First-principles data

r2SCAN gives BaGeTeO₆ (space group #163) a calculated band gap of 4.0 eV.
r2SCAN predicts that RbKTeO₄ (space group #40) has a calculated band gap of 3.5 eV.
r2SCAN predicts that Ca3Mg5 (space group Cmmm) has a calculated band gap of 0.0 eV.
HSE06 gives Cs₂MgPuBr₆ (space group #225) a calculated band gap of 1.3 eV.
HSE06 gives AgCu₂Cl₆ (space group #2) a calculated band gap of 1.1 eV.
r2SCAN+rVV10 predicts that C₁₁H₁₈N₈O₃ (space group #31) has a calculated band gap of 3.9 eV.
GW (G0W0 from r2SCAN) predicts that CsNb(PO₄)₂ (space group #12) has a calculated band gap of 5.4 eV.
HSE06 gives Na₅AuCl₄ (space group #139) a calculated band gap of 2.3 eV.
HSE06 predicts that Sr₂PdAmO₆ (space group #14) has a calculated band gap of 1.5 eV.
r2SCAN gives Cs₃EuF₆ (space group #166) a calculated band gap of 1.0 eV.
r2SCAN+U gives Rb₂Mn₂(SO₄)₃ langbeinite a calculated band gap of 5.2 eV.
HSE06 gives K₄NaMg₃F₁₂ (space group #229) a calculated band gap of 0.0 eV.
r2SCAN+rVV10 gives C₁₂H₁₀CuN₆O₃ (space group #2) a calculated band gap of 1.6 eV.
HSE06 predicts that CoAl₂O₄ (space group #156) has a calculated band gap of 4.4 eV. Experimentally, CoAl2O4 (Fd-3m) has a band gap of 3.9 eV (powder, nanostructure, diffuse reflectance).